DFT results

| Compound | Space group | Case | Method | Result | measured |
|---|---|---|---|---|---|
| trigonal Ag2Pt3 | No. 164 | - | DFT-PBEsol | formation energy 0.00 eV per atom | - |
| rhombohedral Mo2N | No. 166 | pressure: 8 GPa | DFT-HSE06 | density of states within about 0.2 eV of the Fermi level 0.381 states/eV per atom; mean Fermi velocity 5.079 10⁵ m/s | - |
| WC-type NbN | P-6m2 | - | PET-OMat-S (machine-learned potential) | volume 11.1 Å³ per atom | volume = 10.44 Å³/atom (diffraction) |
| orthorhombic ZnK2Se2 | No. 71 | - | DFT-HSE06 | theoretical band gap 1.36 eV | ZnK2Se2 (Ibam): band gap = 3.4 eV (powder, diffuse reflectance) |
| tetragonal Bi4Zr4Cd3Zn | No. 107 | - | PET-OMat-S (machine-learned potential) | volume 25.3 Å³ per atom | - |
| NaGeSb | P63mc | - | optB88-vdW | volume 28.3 Å³ per atom | - |
| NiAs-type BaO | - | +2% equibiaxial strain in (10-10), other strain components zero | WC | theoretical smallest direct gap 2.468 eV | unstrained BaO (NaCl type, Fm-3m): smallest direct gap = 3.98 eV (single crystal, 2 K, direct gap at X point) |
| monoclinic Ca3Sr3GeO8 | No. 12 | - | rigid-ion Morse (force field) | transverse speed of sound in a polycrystal 3.549 km/s; elastic Debye temperature 471.6 K | - |